Computed values

Al₄NbTaHf₆ in C2/m, monoclinic by HSE06 hybrid DFT => mean atomic volume 19.2 Å³/atom
CuC2NH2Br in P-1, -1.2% biaxial strain in the (010) plane by r²SCAN+D4 => mean atomic volume 13.3 Å³/atom [measured: unstrained CuC2NH2Br (P-1): volume 13.89 Å³/atom (120 K, diffraction)]
Cu₄Cs₄Te₃Se in Cm, monoclinic by r2SCAN meta-GGA => mean atomic volume 41.1 Å³/atom
ZnAgAu₂Sc₂Mg₂ in P-4m2, tetragonal by mBEEF => mean atomic volume 18.2 Å³/atom
Ga₅HfSc₂ in I4mm, tetragonal by r2SCAN meta-GGA => mean atomic volume 17.9 Å³/atom
SnTa₃ in Cmcm, orthorhombic by DFT (PBEsol) => mean atomic volume 18.4 Å³/atom [measured: SnTa3 (Pm-3n): volume 18.36 Å³/atom (diffraction)]
KIn2 in Imma by PET-OMAD-S (machine-learned potential) => mean atomic volume 30.6 Å³/atom
Ga₃AgBa in I4mm, tetragonal, +2.4% biaxial strain in the (001) plane by BLYP => mean atomic volume 26.5 Å³/atom
Ta₄CO in C2/m, monoclinic by HSE06 hybrid DFT => mean atomic volume 13.6 Å³/atom
HfSn2Se6 in C2/m by optB88-vdW => mean atomic volume 27.1 Å³/atom
CaLaPt4 in Immm by rMS-RPBEl => mean atomic volume 22.4 Å³/atom
chalcopyrite SnCdP₂ in I-42d, tetragonal by r2SCAN meta-GGA => mean atomic volume 25.5 Å³/atom
Ga₃PtSc₂ in P3m1, trigonal by HISS => mean atomic volume 17.9 Å³/atom
AlRhIrMg in F-43m, cubic by MS1 => mean atomic volume 13.8 Å³/atom
Zn₂Au₃ in C2/m, monoclinic by r2SCAN meta-GGA => mean atomic volume 16.0 Å³/atom
CuPt3Cd8 in Pm-3m by r²SCAN-L => mean atomic volume 21.9 Å³/atom
BeHf in Cmcm by DFT (PBEsol) => mean atomic volume 15.1 Å³/atom
YLaO₃ in R-3, rhombohedral by optPBE-vdW => mean atomic volume 16.3 Å³/atom
PtSnTiSe₆ in P3m1, trigonal, +1.2% biaxial strain in the (0001) plane by HSE06+D3(BJ) => mean atomic volume 21.9 Å³/atom
HfCa₂Ba₄O₈ in I4/mmm, tetragonal by r2SCAN meta-GGA => mean atomic volume 19.1 Å³/atom
Sn₄GaIn₃Pd₄ in P-43m, cubic by PET-OMat-S (machine-learned potential) => mean atomic volume 22.5 Å³/atom
Co₃MnB₂ in Fmm2, orthorhombic by HSE06 hybrid DFT => mean atomic volume 9.2 Å³/atom
CuRuY in Imma, orthorhombic, -2% biaxial strain in the (001) plane by PET-OMat-S (machine-learned potential) => mean atomic volume 16.9 Å³/atom
MgY2ScP in P4/mmm by r2SCAN meta-GGA => mean atomic volume 28.3 Å³/atom
IrPtTiMg in F-43m, cubic by PET-OMat-S (machine-learned potential) => mean atomic volume 15.4 Å³/atom
LiScAlBiO6 in R3, -3% uniaxial strain along [1-100] by DFT (PBEsol) => mean atomic volume 10.8 Å³/atom
Cd₃ZnS₄ in P-43m, cubic by SevenNet-l3i5 (machine-learned potential) => mean atomic volume 24.6 Å³/atom
AlZr₂C in C2/m, monoclinic by BEEF-vdW => mean atomic volume 17.3 Å³/atom
AgYLaSc in P4mm, tetragonal by DFT (PBEsol) => mean atomic volume 25.7 Å³/atom
HfVSe2Te2 in P2/m by HSE06+D3(BJ) => mean atomic volume 23.5 Å³/atom
K₂SCl₆ in C2/m, monoclinic by HSE06 hybrid DFT => mean atomic volume 26.7 Å³/atom
InZr₂S in R3m, rhombohedral by r²SCAN+rVV10 => mean atomic volume 20.6 Å³/atom